GeO<sub>4</sub>Ti(100) (space group Cmmm), 6.4 Å film
functional: r²SCAN+rVV10
E<sub>vac</sub> − E<sub>VBM</sub>: 8.2 eV

HfTiO4 (space group Pc), (010) surface, 14.2 Å film
functional: vdW-DF-cx
E<sub>vac</sub> − E<sub>VBM</sub>: 7.6 eV

WC-type NbN (space group P-6m2), S substituting for N, 5.56% S
functional: GGA-PBE
density of electronic states g(E) within roughly 0.4 eV on either side of the Fermi level: 0.113 states/eV per atom

ZrMoN2 (space group P-6m2)
functional: DFT-LDA
density of electronic states g(E) within roughly 0.2 eV on either side of the Fermi level: 0.265 states/eV per atom
average v<sub>F</sub>: 2.564 10⁵ m/s

O<sub>6</sub>SnSr<sub>2</sub>Ti (space group P4/mmm)
functional: MACE-MPA-0 (machine-learned potential)
V/N: 13 Å^3/atom

gallium monophosphide (space group P3m1), Ge on the Ga site, 1 in 18
functional: SevenNet-0+D3(BJ) (machine-learned potential)
substitutional energy: 0.7 eV

rhombohedral Sb (space group R-3m), Pb substituting for Sb, 1 in 32
functional: GGA-PBE
substitutional energy: 0.1 eV

aluminium, (0001)-oriented film, about 7 Å thick
functional: BLYP
work function: 3.4 eV

HfZrO4 (space group Pc), (010) surface, 5.3 Å film
functional: RPBE
remark: doubtful: it includes the strain energy of another functional's geometry
surface energy σ: 0.8 J m-2

AgAsBa(11-20) (space group P6<sub>3</sub>/mmc), 9.0 Å film
functional: DFT-LDA
computed minimum direct energy gap: 0.476 eV

fcc nickel
functional: GGA-PBE
magnetic moment per atom: 0.6 μ_B/atom
lab value: saturation moment per atom = 0.616 μB

layered hexagonal AlN (space group P63/mmc), neutral N interstitial, 48-atom cell, Al-rich
functional: GGA-PBE
formation enthalpy: 7.4 eV

AlF<sub>7</sub>Na<sub>2</sub>Ni weberite, neutral Li at an interstitial site, 44-atom cell, from the pure elements
functional: GGA-PBEsol
formation enthalpy: -0.7 eV

GeSiSn<sub>2</sub>(11-20) (space group P3m1), 8.6 Å film, hydrogen-capped
functional: GGA-PBE
electron affinity: 3.7 eV

iron dichloride (space group R-3m)
functional: DFT-LDA
density of electronic states g(E) within roughly 0.2 eV on either side of the Fermi level: 0.826 states/eV per atom
average v<sub>F</sub>: 1.394 10⁵ m/s
spin polarization P close to the Fermi level: -100 %
largest single-site spin moment (m<sub>max</sub>): 3.388 Bohr magnetons
lab value: ordered moment = 4.4 μB (hexagonal, for Fe, neutron diffraction)

In2AsBi, Se substituting for As in a sheet, 25% Se
functional: r²SCAN+rVV10
density of electronic states g(E) within roughly 0.4 eV on either side of the Fermi level: 0.199 states/eV per atom

Pt<sub>2</sub>Sn<sub>3</sub>(0001) (space group P6<sub>3</sub>/mmc), 13.0 Å film
functional: GGA-PBEsol
surface energy σ: 0.9 J m-2

CoNi<sub>3</sub>Si<sub>8</sub> (space group Cmmm)
functional: r²SCAN
density of electronic states g(E) within roughly 0.4 eV on either side of the Fermi level: 0.190 states/eV per atom

MoSi3C4 (space group P3m1), (11-20) surface, 7.7 Å film
functional: r²SCAN+rVV10
density of electronic states g(E) within roughly 0.2 eV on either side of the Fermi level: 0.231 states/eV per atom

Pb<sub>2</sub>SeTe(11-20) (space group R-3m), 4.4 Å film
functional: DFT-LDA
electron affinity: 3.7 eV

BiFe<sub>2</sub>LaO<sub>6</sub> (space group R3), Pb on the Fe site (site 2 of 2), 1 in 6
functional: PBE0
computed HOMO-LUMO energy gap ΔE<sub>HL</sub>: 1.839 eV
total magnetic moment per cell: 4 Bohr magnetons
largest single-site spin moment (m<sub>max</sub>): 4.132 Bohr magnetons

Si2GeN4 (space group P21/m), C substituting for N (site 2 of 4), 1 in 16
functional: revPBE+D3(BJ)
computed widest DOS gap near the Fermi level E<sub>F</sub>: 2.368 eV
computed HOMO-LUMO energy gap ΔE<sub>HL</sub>: 0.830 eV

AlInN<sub>2</sub>(010) (space group Pna2<sub>1</sub>), 6.6 Å film
functional: GGA-PBEsol
electron affinity: 4.3 eV

Se<sub>4</sub>SnTa (space group P2/m), 2D slab, 1 layer
functional: PBE+D3(BJ)
mean nearest-neighbour (NN) spacing: 2.625 angstrom
z<sub>max</sub> − z<sub>min</sub> of the atomic positions: 3.143 angstrom
cell parameter a: 3.646 angstrom
lattice constant b: 6.754 angstrom

AlN<sub>2</sub>Sc (space group I4<sub>1</sub>/amd)
functional: RPBE
remark: doubtful: it includes the strain energy of another functional's geometry
enthalpy of formation: -1.3 eV/atom

titanium monosilicide(010) (space group Cmmm), 12.5 Å film
functional: DFT-LDA
work function: 3.8 eV

MoS<sub>8</sub>W<sub>3</sub> (space group Pmm2), neutral S on the W site (site 1 of 3), 24-atom cell, from the pure elements
functional: PET-OMat-S (machine-learned potential)
remark: doubtful: it includes the strain energy of another functional's geometry
formation enthalpy: 5.9 eV

Cd<sub>6</sub>S<sub>2</sub>SeTe<sub>3</sub> (space group P31m)
functional: GGA-PBEsol
V/N: 30 Å^3/atom

Al<sub>2</sub>GaInS<sub>4</sub>Se<sub>2</sub> (space group Pm)
functional: r²SCAN+D3(BJ)
remark: doubtful: it includes the strain energy of another functional's geometry
enthalpy of formation: -0.9 eV/atom

Al<sub>4</sub>AsB<sub>4</sub>N<sub>4</sub>P<sub>3</sub> (space group P-6m2)
functional: r²SCAN+rVV10
remark: doubtful: the gap is so narrow that the bands may be inverted
orientationally averaged effective hole mass (harmonic average): 0.188 m₀

A15 Nb3Sn (space group Pm-3n), Bi substituting for Sn, 1 in 8
functional: GGA-PBEsol
substitutional energy: 0.7 eV

GePt<sub>2</sub>Si(010) (space group P2<sub>1</sub>/m), 5.5 Å film
functional: revPBE
density of electronic states g(E) within roughly 0.2 eV on either side of the Fermi level: 0.447 states/eV per atom